ordered Ta0.5Nb0.5N (P-6m2, No. 187), (11-20)-oriented surface, slab thickness = 6.0 Å
functional: DFT-PBE
workfunction: 3.90 eV

In2AlGaP4 (Cm), (010) surface, 6.1 Å film
functional: DFT (r2SCAN)
average distance from each atom to its closest neighbor: 2.392 Å
slab thickness between the outermost nuclei: 4.544 Å
shortest interatomic contact: 2.310 Å

aluminum gallium selenide (Al5GaSe6), two-dimensional crystal
functional: DFT-PBE
theoretical bandgap energy: 2.04 eV

SnSSe (C2/m, No. 12)
functional: rev-vdW-DF2
remark: doubtful
effective mass of electrons: 0.31 m₀

TlGa3Ge4Te4 (Cm, No. 8), two-dimensional crystal, 1 ML
functional: PBE+D3(BJ)
cleavage energy: 0.37 J m-2

Al4C3 (C2/m), Zn substituting for Al (site 1 of 2), under +1.2% of biaxial strain in the (11-20) plane, 1 in 16
functional: AM05
remark: doubtful: it includes the strain energy of another functional's geometry
ΔE_sub: 2.52 eV

hafnium selenide (HfSe) (P-6m2, No. 187), (11-20)-oriented surface, slab thickness = 8.7 Å
functional: SevenNet-l3i5 (machine-learned potential)
E_surf: 1.05 J m-2

sodium bismuth sulfide (NaBiS2) (R-3m, No. 166), (11-20)-oriented surface, slab thickness = 16.1 Å
functional: PBE+D3(BJ)
theoretical bandgap energy: 1.55 eV
experiment: NaBiS2 (alloy, Fm-3m): band gap = 1.4 eV (nanostructure, optical absorption)

Ta2Mo2SSe7 (P3m1, No. 156)
functional: PBE+D3(BJ)
DOS near EF (about ±0.4 eV): 0.367 states/eV per atom

MnP-type palladium monosilicide (Pnma, No. 62), (010)-oriented surface, slab thickness = 6.9 Å
functional: DFT (r2SCAN)
remark: doubtful: it includes the strain energy of another functional's geometry
E_surf: 1.49 J m-2

scandium indium gallium nitride (Sc2In2GaN5) (R3m, No. 160), neutral Ga antisite on the In site (GaIn) (site 2 of 2), supercell of 30 atoms
functional: DFT-PBE
theoretical largest gap near EF: 0.961 eV
theoretical ε(lowest unoccupied) − ε(highest occupied): 0.961 eV

HfSn2Te3S2Se, two-dimensional crystal
functional: DFT-PBEsol
average distance from each atom to its closest neighbor: 2.702 Å
distance between the outermost atomic planes: 3.919 Å
length of lattice vector a: 3.717 Å
b-axis length: 20.66 Å
mean S–neighbor distance (3 nearest neighbors): 2.578 Å
mean Te–neighbor distance (3 nearest neighbors): 2.914 Å

ordered Ga0.5Al0.5N (P3m1, No. 156), (11-20)-oriented surface, slab thickness = 9.4 Å
functional: HSE06@PBE
VBM depth below vacuum: 6.72 eV

ordered Au5Sb0.5As0.5 (R32, No. 155)
functional: DFT-PBE
theoretical bandgap energy: 0.00 eV

ordered Ga0.75Al0.25As (Pm, No. 6), Fe dopant on a Ga site (FeGa) (site 1 of 3), 1 out of 12
functional: MACE-MPA-0+D3(BJ) (machine-learned potential)
ΔE_sub: 1.57 eV

Ga2Al3P4As (R3m), (11-20) surface, 5.8 Å film
functional: DFT-PBEsol
average distance from each atom to its closest neighbor: 2.350 Å
slab thickness between the outermost nuclei: 4.532 Å
shortest interatomic contact: 2.316 Å

Ga4TeSe2S (P2/m, No. 10), two-dimensional crystal, 2 monolayers
functional: HSE06@PBE
theoretical bandgap energy: 2.05 eV

lead tin selenide (PbSnSe2) (R-3m, No. 166), (11-20)-oriented surface, slab thickness = 8.5 Å
functional: DFT (r2SCAN)
remark: doubtful: it includes the strain energy of another functional's geometry
E_surf: 0.24 J m-2

ordered AlP0.5As0.5 (P3m1, No. 156), (11-20)-oriented surface, slab thickness = 3.9 Å
functional: MACE-MPA-0 (machine-learned potential)
E_surf: 0.62 J m-2

CdZnSeTe (P3m1), Bi substituting for Cd (next to 4 Te), 1 in 8
functional: DFT-PBEsol
length of lattice vector a: 4.272 Å
cell length c: 14.36 Å
mean dopant-site bond length (CN = 4): 2.999 Å
relative variation of the volume per atom: 1.814 %

ordered SnS0.75Se0.25 (Pm, No. 6), two-dimensional crystal, 1 ML
functional: HSE06@PBE
remark: doubtful
VBM depth below vacuum: 4.51 eV

CaH2O2, sheet
functional: WC
VBM depth below vacuum: 4.93 eV

Pb3GeSi3C5 (P3m1, No. 156), neutral Pb vacancy defect (VPb) (site 1 of 3), supercell of 36 atoms
functional: DFT-PBE
remark: doubtful: the moment doesn't fit the electron count, so bands are partly filled on this k-mesh
net μ_spin per cell: 2.75 μ_B
maximum spin magnetic moment on a single atom: 0.260 μ_B

scandium hafnium zirconium oxide (Sc4HfZrO10) (Amm2, No. 38)
functional: DFT (r2SCAN)
E_form: -3.86 eV atom⁻¹